DFT results

| Crystal | Space group | Case | Theory | Remark | Result | measured |
|---|---|---|---|---|---|---|
| WSe3 | Pm-3m | - | DFT (LDA) | - | density of states within about 0.2 eV of the Fermi energy 0.669 states/eV per atom; average Fermi velocity 6.192 10⁵ m/s; G_VRH 33.01 GPa; VRH Young's modulus 88.14 GPa; c11 200.9 GPa; c12 33.22 GPa | - |
| MgCu2-type ScAl2 | - | - | RPBE | doubtful: it includes the strain energy of another functional's geometry | ΔEf -0.5 eV atom⁻¹ | formation enthalpy -141.6 kJ/mol (reaction calorimetry) |
| Pb3Sn2S5 | C2/m | - | DFT (r2SCAN) | doubtful: the cells may differ in a second way, such as a distortion that only some of them made, so their differences needn't come from the stated change | distance from tin to the closest atom in its first coordination shell 2.874 Å | - |
| GdRu2 | Fd-3m | - | DFT-PBEsol | not the ground state | magnetic moment 0.0 μB per atom | GdRu2 (MgZn2 type, P63/mmc): saturation moment per atom 2.1 μB (0 K) |
| LaMnCrIr2As12 | P-1 | - | SevenNet-0 (machine-learned potential) | - | V/N 19 Å^3/atom | - |
| Sn3S2Se | Immm | on the lattice of Pb3S2Se | DFT-PBEsol | - | nearest-neighbor distance averaged over all atoms 2.953 Å; mean distance between the tin site and the 6 closest atoms 2.986 Å | - |
| KNaHI | P4mm | - | DFT (r2SCAN) | - | G_VRH 3.88 GPa; VRH Young's modulus 10.60 GPa; c11 29.03 GPa; c12 5.96 GPa; c13 5.33 GPa | - |
| Ge2BiSb3Te8 | Pm | -1% biaxial strain in the (001) plane | rev-vdW-DF2 | doubtful: the gap is so narrow that the bands may be inverted | direction-averaged hole mass mh (harmonic mean) 0.412 m_0 | - |
| InAgCu2 | P-3m1 | - | SCAN | doubtful | density of states within about 0.2 eV of the Fermi energy 0.274 states/eV per atom | - |
| rock-salt HfN | Fm-3m | - | LDA (VWN) | - | density of states within about 0.2 eV of the Fermi energy 0.302 states/eV per atom; average Fermi velocity 10.99 10⁵ m/s | - |
| Ba2CoSe2O6Cl2 | Pnnm | -1% uniaxial strain along [010] | DFT-PBEsol | - | maximum first-shell bond length around cobalt 2.034 Å; average lateral strain 0.333 % | - |
| ZrSn2S6 | C2/m | -0.75% biaxial strain in the (001) plane | DFT (LDA) | - | theoretical Eg (direct) 0.961 eV | - |
| ordered Sn0.125Si0.875 | Pm | +1.5% biaxial strain in the (100) plane | HSE03 | doubtful: it includes the strain energy of another functional's geometry | total energy per atom referenced to zero strain 11.18 meV/atom | - |
| PtNi3Ge2Si2 | Pm | -0.75% biaxial strain in the (001) plane | DFT-PBE | - | maximum first-shell bond length around platinum 2.893 Å; strain perpendicular to the (001) plane 0.759 % | - |
| Ga4AlBAs6 | Cm | - | MACE-MPA-0 (machine-learned potential) | - | wavenumber of the lowest-lying optical phonon at the Brillouin zone centre (negative if imaginary) 64.81 cm⁻¹ | - |
| beta-NaFeO2-type MgSiN2 | - | - | DFT (LDA) | - | electron effective mass 0.38 m_0 | - |
| rhombohedral Sb | R-3m | +2% biaxial strain in the (0001) plane | DFT-PBE | without LO-TO splitting | highest Γ-point phonon frequency 138 cm⁻¹ | Sb (R-3m): highest zone-centre phonon 150 cm⁻¹ (at room temperature, by Raman spectroscopy, on crystalline antimony of 99.999% purity) |
| TiNbCo4 | F-43m | -1.5% biaxial strain in the (110) plane | DFT-PBEsol | - | calculated density 8.908 g/cm3; nearest-neighbor distance averaged over all atoms 2.423 Å; distance from cobalt to the closest atom in its first coordination shell 2.285 Å; maximum first-shell bond length around cobalt 2.369 Å; strain perpendicular to the (110) plane 1.131 % | - |
| Ga6N5As | P3m1 | - | DFT-PBEsol | - | V/N 13 Å^3/atom | - |
| CuZn2ScSe4 | I-42m | - | DFT-PBE | - | electron effective mass 0.29 m_0 | - |
| MoReS6 | P4/m | at 8 GPa | DFT-PBEsol | - | dilatation ΔV/V -5.455 % | - |
| ordered Mg0.5Zn0.5O | Pm | +2.25% shear strain between [001] and [010] | AM05 | - | theoretical Eg (direct) 1.622 eV | Mg0.5Zn0.5O (alloy, P63mc): band gap 4.5 eV (film) |
| RuIrCo2 | P4/mmm | - | PET-OMat-S (machine-learned potential) | - | c44 195.2 GPa; ν_VRH 0.238; longitudinal sound velocity vl (polycrystalline) 5.477 km s⁻¹; transverse acoustic velocity vT in polycrystalline form 3.212 km s⁻¹; θD from elastic constants 458.1 K | - |
| TaNb2CN2 | Imm2 | +1% biaxial strain in the (010) plane | DFT-PBE | - | theoretical energy gap 0.0 eV | - |